First-principles data

CoFeHfMn2Si4Zr in P2, monoclinic was studied in WC, where its magnetic moment per atom equals 0.62 μB/atom. CoMnN2Zn6 in I4/mmm, tetragonal was studied in DFT-PBEsol (remark: doubtful), where its magnetic moment per atom equals 0.12 μB/atom. Within r2SCAN+rVV10, TiMn2O6 in P-31m (remark: not the ground state) is found to have a magnetic moment per atom of 0.67 μB/atom. gamma′-tetracobalt nitride was studied in r2SCAN+rVV10, where its magnetic moment per atom equals 1.35 μB/atom. Sc2Te4Ti in Cmmm, orthorhombic was studied in hybrid DFT (HSE06), where its magnetic moment per atom equals 0.23 μB/atom. Within DFT (r2SCAN), manganese(III) fluoride in Pm-3m, cubic is found to have a magnetic moment per atom of 1.00 μB/atom. Within rMS-RPBEl, Al3FeTiZr in R3m, rhombohedral is found to have a magnetic moment per atom of 0.21 μB/atom. MoNiRh in P63/mmc, hexagonal (at the lattice parameters of TaRhNi) was studied in DFT (r2SCAN), where its magnetic moment per atom equals 0.38 μB/atom. AgNi4 in R-3m, rhombohedral was studied in DFT-PBEsol, where its magnetic moment per atom equals 0.47 μB/atom. L21 AlCo2Nb was studied in r2SCAN+SOC, where its magnetic moment per atom equals 0.50 μB/atom. As measured, AlCo2Nb (Fm-3m) has a saturation moment per atom of 0.338 μB (at 4.2 or 5 K). Within r2SCAN+rVV10, MnNi5 in Cmmm, orthorhombic (under +2.25% shear between [100] and [010]) is found to have a magnetic moment per atom of 1.17 μB/atom. Within PBEsol+SOC, AlCo5Ta2 in C222, orthorhombic is found to have a magnetic moment per atom of 0.24 μB/atom. Within DFT (LDA), Ca2FeO3 in Immm is found to have a magnetic moment per atom of 0.38 μB/atom. Within SCAN+rVV10, CaMnSe2O8 in C2/m is found to have a magnetic moment per atom of 0.42 μB/atom. Within WC, AlCo2Ni in P4/mmm, tetragonal (under 12 GPa) is found to have a magnetic moment per atom of 0.67 μB/atom. Within DFT-PBEsol, ordered Fe3Al0.5Ga0.5Ge2 in Immm, orthorhombic is found to have a magnetic moment per atom of 0.72 μB/atom. Within r2SCAN-L, B2FeNi3 in Fmm2, orthorhombic (remark: not the ground state) is found to have a magnetic moment per atom of 0.43 μB/atom. Within SOGGA, CoMnO3 in R3, rhombohedral is found to have a magnetic moment per atom of 0.40 μB/atom. When CoMnO3 (ilmenite, R-3) is measured, the saturation moment per atom is 0.144 μB (extrapolated to 0 K and infinite field). Within DFT (LDA), CoFeGaV in F-43m, cubic (ε_biax = -1.6% in the (001) plane) is found to have a magnetic moment per atom of 0.19 μB/atom. CrMn2Ni in P4/mmm, tetragonal (uniaxially strained by +0.75% along [100]) was studied in LAK, where its magnetic moment per atom equals 2.38 μB/atom. Within DFT (LDA), titanium arsenide in P-6m2, hexagonal (ε_biax = -3% in the (0001) plane) is found to have a magnetic moment per atom of 0.23 μB/atom. AsFe5Si in P4/mmm, tetragonal was studied in PBEsol+SOC, where its magnetic moment per atom equals 1.27 μB/atom. As2BaMn2O in P4/mmm, tetragonal was studied in AM05, where its magnetic moment per atom equals 1.07 μB/atom. tetragonal Heusler CoRh2Sb was studied in hybrid DFT (HSE06), where its magnetic moment per atom equals 0.63 μB/atom. Experimentally, it has a saturation moment per atom of 0.65 μB (tetragonal D0_22 Heusler, single crystal, 2 K, magnetometry). Within OFR2, CrF6Sb in R-3, rhombohedral (under +3% shear between [1-100] and [0001]) is found to have a magnetic moment per atom of 0.38 μB/atom. ordered HgMnS1.5Te0.5 in Pm, monoclinic was studied in optPBE-vdW, where its magnetic moment per atom equals 0.00 μB/atom. Within SCAN+rVV10, CInLaTi2 in P4/mmm, tetragonal (at the lattice parameters of LaTi2AlC) is found to have a magnetic moment per atom of 0.27 μB/atom. CeCuGe in P63/mmc (-1.6% biaxial strain in the (0001) plane) was studied in hybrid DFT (HSE06), where its magnetic moment per atom equals 0.34 μB/atom. Experiment gives unstrained CeCuGe (P63/mmc) a saturation moment per atom of 0.4 μB (powder, 4.2 K, magnetization to 35 T extrapolated to zero field). F6In2MnZn in Fm-3m, cubic (ε_biax = -2% in the (110) plane) was studied in r2SCAN+rVV10, where its magnetic moment per atom equals 0.50 μB/atom. Within WC, tetragonal Heusler FeRh2Sb is found to have a magnetic moment per atom of 0.84 μB/atom. As measured, FeRh2Sb (phase not stated) has a saturation moment per atom of 0.7 μB (77 K, in 7 kOe). Within r2SCAN-L, spinel MgO4V2 (ε_biax = +1% in the (001) plane) (remark: not the ground state) is found to have a magnetic moment per atom of 0.57 μB/atom. Within rVV10, orthorhombic copper germanate in Pmma, orthorhombic (remark: not the ground state) is found to have a magnetic moment per atom of 0.20 μB/atom.